Computed values

Sc<sub>2</sub>Hf<sub>3</sub>C<sub>4</sub>N [R-3m, No. 166] by DFT-r2SCAN => density ρ 9.25 g/cm3, cohesive energy of the solid 7.39 eV atom⁻¹, density of states at the Fermi level 0.267 per eV per atom
Ba5Ru2O9I2 [P63/mmc], (0001) surface by DFT-r2SCAN => specific surface energy 0.08 J m-2
Li6SrHf2Zr2N8 [R-3m], neutral N vacancy by DFT-r2SCAN => vacancy-induced change in total magnetic moment 0.00 Bohr magnetons
Ni<sub>5</sub>Mn<sub>2</sub>O<sub>8</sub> (nickel manganese oxide) [Immm, No. 71], (001) surface by DFT-r2SCAN (remark: may be polar) => specific surface energy 1.07 J m-2
LaScGe [I4/mmm], (001) surface by DFT-r2SCAN => electron work function 2.16 eV
K<sub>8</sub>Ba<sub>3</sub>PbIr<sub>4</sub>O<sub>16</sub> [Fmm2, No. 42] by DFT-r2SCAN => E<sub>form</sub> -1.61 eV atom⁻¹
MgO [P63/mmc] by DFT-r2SCAN => static dielectric constant ε<sub>0</sub> 9.9; vs measured: MgO (phase not stated): static permittivity 9.65 (298 K, 10 kHz to 1 MHz)
Ni8Cr2O11 [P-3], ion: Cu, by: interstitial, directions: 1 by a search for hops corrected in HSE06 (with a learned potential, which alone relaxed some or all structures) => HSE06 diffusion barrier for interstitial copper along the most favourable path 3.07 eV
ordered Hg<sub>0.8</sub>Cd<sub>0.2</sub>Se [I-4m2, No. 119] by DFT-HSE06 => calculated VBM–CBM gap 0.12 eV
BaLa<sub>3</sub>Ru<sub>7</sub>IrB<sub>8</sub> [P-1, No. 2] by DFT-r2SCAN => density ρ 8.34 g/cm3, energy above the convex hull of competing phases 25 meV/atom, density of states at the Fermi level 0.37 per eV per atom
barium orthogermanate [Pna2<sub>1</sub>, No. 33] by DFT-HSE06 => calculated min. direct gap 5.74 eV, calculated E<sub>gap</sub> with SO coupling 5.73 eV, density ρ 5.68 g/cm3, energy above the convex hull of competing phases -55 meV/atom; vs measured: Ba2GeO4 (orthorhombic, Pnma): density 5.71 g/cm³
InAlO<sub>3</sub> (indium aluminum oxide) [C2/m, No. 12], H<sub>i</sub> center by a hydrogen-like model (on r2SCAN's band mass) (remark: a hydrogen-like estimate) => donor level below the CBM 0.06 eV, depth ΔE of the deepest defect level from the closer of E<sub>c</sub> and E<sub>v</sub> 0.06 eV
AlZrTe<sub>2</sub> (aluminum zirconium telluride) [P-3m1, No. 164], (10-12) surface by DFT-r2SCAN => specific surface energy 0.17 J m-2
NiPd<sub>3</sub>Si<sub>4</sub> (nickel palladium silicide) [P2<sub>1</sub>/m, No. 11], Vac<sub>Ni</sub><sup>×</sup> center, Ni-rich by DFT-r2SCAN => E<sub>f</sub> 1.86 eV
Cs<sub>4</sub>SnSe<sub>4</sub> (cesium tin selenide) [P-43m, No. 215] by DFT-HSE06 => calculated min. direct gap 2.72 eV, calculated E<sub>gap</sub> with SO coupling 2.64 eV
Na2MoO3 [P-1] by r2SCAN+U => mean atomic volume 11.7 Å3/atom
Yb-Ni-Sn compound YbNiSn [Pnma, No. 62] by DFT-r2SCAN => B<sub>0</sub> 83 GPa
Sc-Os compound Sc<sub>2</sub>Os [I4/mcm, No. 140], (100) surface by DFT-r2SCAN => specific surface energy 1.54 J m-2
AlV<sub>2</sub>O<sub>4</sub> (aluminum vanadium oxide) [Pmma, No. 51] by DFT-r2SCAN => B<sub>0</sub> 188 GPa
Zr<sub>3</sub>C<sub>2</sub>As<sub>2</sub>(0001) surface [P-3m1, No. 164] by DFT-r2SCAN => electron work function 5.13 eV
pyrochlore samarium zirconate by DFT-HSE06 (remark: 4f levels left out) => calculated VBM–CBM gap 4.83 eV
chalcopyrite MgSiAs2 [I-42d] by DFT-r2SCAN => E<sub>form</sub> -0.42 eV atom⁻¹
Nb<sub>4</sub>N<sub>5</sub> (niobium nitride) [I4/m, No. 87] by DFT-r2SCAN => magnetic moment 0.00 Bohr magnetons per atom
Ruddlesden-Popper barium orthostannate(001) surface [I4/mmm, No. 139] by DFT-r2SCAN => specific surface energy 0.55 J m-2
Hf<sub>4</sub>AsN<sub>4</sub>Te [P-3m1, No. 164] by DFT-r2SCAN => mean atomic volume 15.8 Å3/atom
Ac4FeAl3O12 [R-3m] by r2SCAN+U => E<sub>form</sub> -3.47 eV atom⁻¹
Na<sub>4</sub>FeS<sub>4</sub> (sodium iron sulfide) [P-42<sub>1</sub>c, No. 114] by r2SCAN+rVV10 (remark: the magnetic order is undecided) => maximum on-site magnetic moment 3.16 Bohr magnetons, saturation magnetisation μ_0M_s 0.24 T, energy of the lowest non-ferromagnetic order relative to the ferromagnetic state 1 meV per magnetic atom
rubidium metatitanate [P-1, No. 2] by DFT-r2SCAN => E<sub>form</sub> -2.56 eV atom⁻¹
ScInB (scandium indium boride) [P-3m1, No. 164] by DFT-r2SCAN => mean atomic volume 16.7 Å3/atom
CsSc<sub>3</sub>O<sub>5</sub> (cesium scandium oxide) [Pnma, No. 62] by DFT-r2SCAN => mean surface energy of the equilibrium morphology 0.83 J m-2, proportion of the equilibrium particle surface occupied by the dominant facet type 50 %, Wulff shape flatness 1.16, particle elongation (Gibbs–Wulff construction) 1.23, sphericity of the equilibrium crystal shape 0.90, ΔE<sub>f</sub> (5 nm particle) -3.347 eV atom⁻¹
Hf2Ni [I4/mcm] by DFT-r2SCAN => mean atomic volume 17.7 Å3/atom; vs measured: volume 17.95 Å³/atom (diffraction)
ZnAlCrS<sub>4</sub> (zinc aluminum chromium sulfide) [Imma, No. 74] by DFT-r2SCAN => magnetic moment 0.00 Bohr magnetons per atom